First-principles data

compound, space group, method, result, measured
MoZn6, Fm-3m, DFT-r2SCAN, ΔEf -0.04 eV atom⁻¹, -
TiOBr, Pmmn, "r²SCAN, for the best-conducting or the mean polarisation", lowest plasmon energy (best-conducting or mean polarization) 2.26 eV, -
MnTa2O6, P42/mnm, r²SCAN+U, bulk modulus B 196 GPa, -
CaLa2Sb2(114) surface, I4/mmm, r²SCAN+rVV10, work function φ 3.17 eV, -
Th4Si3S, I4/mmm, "r²SCAN+rVV10, from the Fermi surface", average unscreened plasma frequency 3.35 eV, -
MgHgZn2Se4, I-42m, "derived from AMSET without the carriers' screening of phonons (r²SCAN's bands fitted to HSE06's, with spin-orbit coupling), and from the phonons' Boltzmann equation (r²SCAN+rVV10)", maximum n-type thermoelectric figure of merit at 900 K (κL scaled from 300 K) 0.431, -
CuGaSeS, Cc, DFT-HSE06, theoretical minimum direct band gap 1.74 eV; theoretical energy gap including spin-orbit interaction 1.72 eV, CuGaSeS (I-42d): band gap = 2.08 eV (experimental value quoted from Samanta)
Ta2Te3, C2/m, r²SCAN+rVV10, spin polarization of the current (negative for minority spin) 0.00 %; √⟨v_F²⟩ 2.98 10⁵ m/s; min. plasma freq. over all directions 1.21 eV; ρλ product 54.8 10⁻¹⁶ Ω m²; ρλ figure of merit along the optimum axis 42.6 10⁻¹⁶ Ω m²; ρλ figure of merit along the least favorable axis 96.7 10⁻¹⁶ Ω m², -